First-principles data

* BiSc3Se2Te4, isolated sheet: PBE+SOC (remark: doubtful) conduction band minimum below the vacuum level 5.01 eV
* cadmium telluride (CdTe), slab model of the (110) surface, ≈12-Å-thick layer: DFT (PBEsol) conduction band minimum below the vacuum level 4.13 eV
* fcc titanium: DFT (PBE) density of states N(E) averaged over approximately EF ± 0.2 eV 1.648 states/eV per atom, average Fermi velocity 3.542 10⁵ m/s
* PbSb2Te4 in R-3m, isolated sheet, layer count 1: rev-vdW-DF2 E_form -0.14 eV atom⁻¹
* actinium nitride (AcN) in P6_3mc, substitutional C on the N site, sublattice concentration 1/24: MACE-MPA-0 (machine-learned potential) substitutional energy 3.18 eV
* ordered Cd0.5Zn0.5O(11-20) slab in R3m, 5.1 Å thin film: DFT (PBE) mean distance to the closest neighbouring atom 1.969 Å, slab thickness between the outermost nuclei 3.654 Å, minimum nearest-neighbour distance 1.872 Å
* PtNiGeSi in Pm, neutral Ni-on-Ge antisite (8-fold site), 32-atom cell: DFT (PBE) average outward relaxation of the first-neighbor shell around the defect -0.040 Å, maximum host-atom displacement 0.287 Å
* ordered NiP0.5As0.5 in P-6m2: DFT-LDA (remark: doubtful: it includes the strain energy of another functional's geometry) E_form -0.39 eV atom⁻¹
* Ga3Sc2AlN6 in P31m: MACE-MPA-0 (machine-learned potential) volume 12.4 Å3/atom
* Bi2Te2Se in R-3m, isolated sheet, 2 layers thick: PBE0@PBE calculated minimum vertical band gap 1.276 eV [experimental value: bulk Bi2Te2Se (R-3m): band gap = 0.29 eV (maximum of Bi2Te3-Bi2Se3 alloy series, near this composition)]
* L12 FeNi3: PET-OMat-S (machine-learned potential) VRH shear modulus G 95.16 GPa, Hill-averaged Young's modulus 238.5 GPa, second-order elastic constant C11 237.9 GPa, second-order elastic constant C12 122.8 GPa, second-order elastic constant C44 133.3 GPa, Hill-averaged Poisson ratio 0.253 [experimental value: C11 = 246 GPa (298 K), C12 = 148 GPa (298 K), C44 = 124 GPa (298 K)]
* InTe in P63/mmc, sheet, 2 layers: hybrid DFT (HSE06) IP 5.40 eV
* hexagonal cadmium sulphide(10-10) slab, 14.6 Å thin film: DFT-LDA calculated minimum vertical band gap 1.484 eV [experimental value: bulk CdS (hexagonal, P63mc): band gap = 2.42 eV]
* h-TiAl2(010) slab, 18.1 Å thin film: WC density of states N(E) averaged over approximately EF ± 0.2 eV 0.458 states/eV per atom
* ordered In0.8Ga0.2P in Cm, neutral P monovacancy (site 1 of 5), 30-atom cell, μi = μi(pure element): PET-OMat-S+D3(BJ) (machine-learned potential) defect formation energy 2.04 eV
* CdCl2 in P-4m2, In substituting for Cd, 1 in 8: PBE+D3(BJ) net spin magnetisation per cell 0.926 Bohr magnetons, maximum site-projected spin moment 0.218 Bohr magnetons
* Na2CdSnS4 in I-42m: HSE06@PBE calculated minimum vertical band gap 3.139 eV
* TaSiC2 in R3m, neutral H in an interstitial position, 28-atom cell, μi = μi(pure element): PW91 (remark: doubtful: it includes the strain energy of another functional's geometry) defect formation energy 0.30 eV
* WMoN in I41md, (110) surface, 4.5 Å film: DFT (PBE) density of states N(E) averaged over approximately EF ± 0.2 eV 0.992 states/eV per atom
* Sb2Se3 in Pnma: PBE0 calculated bandgap 1.94 eV [experimental value: band gap = 1.2 eV (300 K)]
* GST124 (GeSb2Te4) in R-3m: DFT (PBE) E_form 0.00 eV atom⁻¹ [experimental value: formation enthalpy = -79.14 kJ/mol, or -0.1172 eV/atom (layered tetradymite-like, 298 K, silver-saturated, extrapolated from 455-505 K, EMF of galvanic cells)]
* YSc2In2N5(100) slab in C2/m, 9.5 Å thin film: DFT (PBE) surface energy per unit area 1.99 J/m²
* GaGeTe in R-3m, sheet, 1 layer: PBE+D3(BJ) mean distance to the closest neighbouring atom 2.522 Å, vertical distance between the top and bottom atoms 8.252 Å, unit cell dimension a 4.072 Å
* orthorhombic barium chloride in Pnma: DFT (r2SCAN) volume 29.5 Å3/atom [experimental value: volume = 29.24 Å³/atom (diffraction)]